DFT results

At the DFT-r2SCAN level, TiCuIn (P63mc) (on the lattice of HfCuIn) shows a lowest q = 0 optical phonon frequency ν$_{opt}$ (minus sign if imaginary) of 80.47 cm-1.
At the MACE-MPA-0 (machine-learned potential) level, cubic TiNiCo$_4$ (F-43m) shows a lowest q = 0 optical phonon frequency ν$_{opt}$ (minus sign if imaginary) of 75.51 cm-1.
According to DFT-PBEsol, Cd2YBiO6 (R3) (remark: doubtful) has an ε(0) of 17.1.
At the HSE06+BSE level, cubic calcium hexafluorozirconate (CaZrF$_6$) (Fm-3m) (on the lattice of CaTiF6) shows a lowest direct exciton binding energy of 3.577 eV, an excitation energy of the lowest-lying bright excitonic state of 6.737 eV and a n(589 nm) with excitonic effects of 1.481.
According to PET-MAD-S 1.6 (machine-learned potential), NaCdAs (P-6m2) has a formation energy from the elements of -0.39 eV atom⁻¹.
According to PET-OMat-S (machine-learned potential), trigonal SrMn$_2$Sb$_2$ (P-3m1) (remark: not the ground state; doubtful: it relaxed to a cell whose proportions differ from the given one's by over 8%) has a lowest q = 0 optical phonon frequency ν$_{opt}$ (minus sign if imaginary) of 54.30 cm-1.
According to DFT-PBEsol, monoclinic Pb$_4$SnSe$_5$ (C2/m) has an atomic volume of 28.0 Å³/atom.
As measured, MoIr (Pmma) has a volume of 14.64 Å³/atom (diffraction). At the DFT-r2SCAN level, B19 MoIr (Pmma) shows an atomic volume of 14.7 Å³/atom.
According to DFT-PBEsol, orthorhombic potassium oxide (K$_2$O) (Pnma) has a bulk modulus B of 26 GPa.
According to MACE-MPA-0 (machine-learned potential), tetragonal InAl$_2$P$_2$As (I-4m2) (-3% biaxial strain in the (110) plane) has a strain energy of 13.07 meV atom⁻¹ and an average of the two in-plane principal stresses (tension taken as positive) of -3.019 GPa.
At the DFT-r2SCAN level, cubic NbCu$_5$ (F-43m) (on the lattice of ZrCu5) (remark: doubtful) shows an intrinsic resistivity at 300 K of 87.4 uOhm cm.
According to DFT (LDA), monoclinic Ag$_3$CuIn$_2$ (Pm) (+0.75% shear strain between [001] and [010]) has a D(E) averaged from about 0.2 eV below to about 0.2 eV above E$_F$ of 0.257 states/eV per atom, a strain energy of 0.151 meV atom⁻¹ and a shear component of the stress tensor of 0.306 GPa.